With MS0, we obtain for hexagonal ScAuO2 [P63/mmc, No. 194] a formation energy of -2.39 eV per atom.

With AM05, we obtain for magnetite (Fe3O4) [Fd-3m, No. 227] (under 10 GPa) (remark: doubtful: the run may have ended in a false, metastable or unconverged electronic or spin state) a largest spin moment on one atom of 3.483 μB. Experiment gives Fe3O4 (Fd-3m) at ambient pressure an ordered moment of 3.7 μB (powder, for Fe, 298 K, B (octahedral) site, room temperature uncertain).

Calculations on orthorhombic ordered BeZnS0.5Te1.5 [Pmm2, No. 25] with DFT-HSE06 yield a formation energy of -0.60 eV per atom.

Calculations on monoclinic ordered Hf0.5Zr0.5MoN2 [P2/m, No. 10] with PET-MAD-S 1.6 (machine-learned potential) (remark: without LO-TO splitting) yield a highest zone-center phonon frequency of 563 cm⁻¹.

With r2SCAN+D3(BJ)+SOC, we obtain for orthorhombic FrRb3Br4 [Cmmm, No. 65] (remark: doubtful) a hole mass (harmonic mean over directions) of 1.381 m_e.

With DFT-HSE06, we obtain for Ni2AuCd [P4/mmm] a density of states within about 0.2 eV of the Fermi level of 0.296 states/eV per atom and a mean Fermi velocity of 6.481 10⁵ m/s.

With HSEsol, we obtain for HfCo5 [Cmmm] (remark: doubtful: the run may have ended in a false, metastable or unconverged electronic or spin state) a net magnetic moment of 1.20 μB per atom.

With DFT-r2SCAN, we obtain for 8H-ZnS [P63mc] (-2.4% biaxial strain in the (10-10) plane) (remark: without LO-TO splitting) a highest zone-center phonon frequency of 356 cm⁻¹. In the lab, unstrained ZnS (F-43m) shows a highest zone-centre phonon of 277 cm⁻¹ (Raman scattering at room temperature).

With DFT-r2SCAN, we obtain for tetragonal MnFe2Co3 [P4/mmm, No. 123] (biaxially strained by +2.4% in the (110) plane, cell otherwise fixed) a lowest optical phonon at the zone centre (negative if imaginary) of 141.1 cm⁻¹.

Calculations on monoclinic Rb2KNa3F6 [C2, No. 5] with PET-MAD-S 1.6 (machine-learned potential) yield a volume of 17.2 Å³ per atom.

Calculations on cubic ScRu2Ga [Fm-3m, No. 225] (constrained to the ScCu2Ga lattice) with DFT-PBEsol yield an electron-phonon coupling constant λ of 0.790 and an electrons' mean free path at 300 K of 2.507 nm.

Calculations on ScSnTe [P4/nmm] (at 2 GPa) with DFT-r2SCAN yield a density of states within about 0.2 eV of the Fermi level of 0.449 states/eV per atom.

With DFT-r2SCAN, we obtain for monoclinic Fr2Ga2Bi2O [C2/m, No. 12] a volume of 33.7 Å³ per atom.

With DFT-PBEsol, we obtain for Mg2STe [P3m1] (-1% uniaxial strain along [0001]) a lowest optical phonon at the zone centre (negative if imaginary) of 27.78 cm⁻¹.

With rVV10, we obtain for rhombohedral MnS2 [R-3m, No. 166] (under biaxial strain of +2.4% in the (0001) plane) (remark: without LO-TO splitting) a highest zone-center phonon frequency of 324 cm⁻¹. Measurements on unstrained MnS2 (pyrite, Pa-3) find a highest zone-centre phonon of 480 cm⁻¹ (powder, Raman scattering in diamond anvil cell).

With DFT-HSE06, we obtain for triclinic Ba2LaRuO6 [P-1, No. 2] (under 16 GPa) (remark: not the ground state) a largest spin moment on one atom of 1.815 μB. Experiment gives Ba2LaRuO6 (P-1) at ambient pressure an ordered moment of 1.96 μB (powder, for Ru, neutron diffraction).